Calculated properties

Compound & Symmetry & Theory & Cell volume per atom [Å^3/atom] & experimental value \\
\hline
Al3 Au4 Ca2 Cu1 & P$\bar{4}$m2 & DFT-r2SCAN & 19.9 & - \\
Ti3In & P21/m & DFT-r2SCAN & 18.3 & - \\
Mn1 Nb1 O4 & C2/m & r2SCAN+U & 12.9 & - \\
Au4 Ga2 Zr3 & C2/m & DFT-r2SCAN & 18.2 & - \\
Hf4 Ir5 Y1 & P4/mmm & DFT-r2SCAN & 18.1 & - \\
Au1 Cu1 V2 & P4mm & DFT-r2SCAN & 14.3 & - \\
C$_{10}$H$_8$N$_4$O$_2$ & P2$_1$/c & r2SCAN+rVV10 & 9.9 & volume 10.57 Å³/atom (224 K, diffraction) \\
Li1 O5 Te1 V1 & P2$_1$2$_1$2$_1$ & DFT-r2SCAN & 12.8 & - \\
ZnInGa2 & P21/m & DFT-r2SCAN & 19.5 & - \\
Hf2 N1 Ta1 Ti1 & P4/mmm & DFT-r2SCAN & 16.4 & - \\
Bi2 Cs1 In1 Rb2 & Ibam & r2SCAN+rVV10 & 46.7 & - \\
La2CuScTe5 & Cmc21 & r2SCAN+rVV10 & 29.0 & - \\
C$_{10}$H$_{10}$BCl$_2$F$_4$Mo & Pmmn & r2SCAN+rVV10 & 10.3 & - \\
Ag1 Cu1 Zn1 Zr1 & F$\bar{4}$3m & DFT-r2SCAN & 15.9 & - \\
Co1 Fe3 & Cmmm & DFT-r2SCAN & 11.5 & - \\
Bi1 C1 Sc4 Si1 & Cmcm & DFT-r2SCAN & 20.3 & - \\
Ti1 W1 Zr1 & Imma & DFT-r2SCAN & 18.6 & - \\
Ge1 Rh5 Sc2 Si2 & P4/mbm & DFT-r2SCAN & 15.0 & - \\
Cs2 Cu1 F4 & Cmce & r2SCAN+U & 19.4 & - \\
Br1 N2 Nd3 Se1 & Pnma & r2SCAN+rVV10 & 24.3 & - \\
W2CoIr & P4/mmm & DFT-r2SCAN & 14.1 & - \\
Be2 K3 O6 Pa1 & P$\bar{3}$m1 & DFT-r2SCAN & 16.1 & - \\
Ba4 Np1 O12 Pu3 & R$\bar{3}$ & r2SCAN+U & 17.1 & - \\
SrCuNiF6 & C2 & r2SCAN+U & 14.0 & - \\
CsNaThCl6 & P-31c & r2SCAN+rVV10 & 36.4 & - \\
Fe6 Ir1 Rh1 & P4/mmm & DFT-r2SCAN & 12.7 & - \\
Ac1 Na3 Pm2 Se6 & C2/m & r2SCAN+rVV10 & 27.7 & - \\
La3Pt2Zn9 & Immm & DFT-r2SCAN & 19.0 & - \\
Br2 Np1 Se2 & C2/m & r2SCAN+rVV10 & 30.7 & - \\
Ag2 Al1 Ca2 & Immm & DFT-r2SCAN & 23.9 & - \\
Br2 I1 Mn1 Na1 & P2$_1$/m & r2SCAN+U+rVV10 & 30.3 & - \\
La3 N1 Zn1 & R$\bar{3}$c & r2SCAN+rVV10 & 25.5 & - \\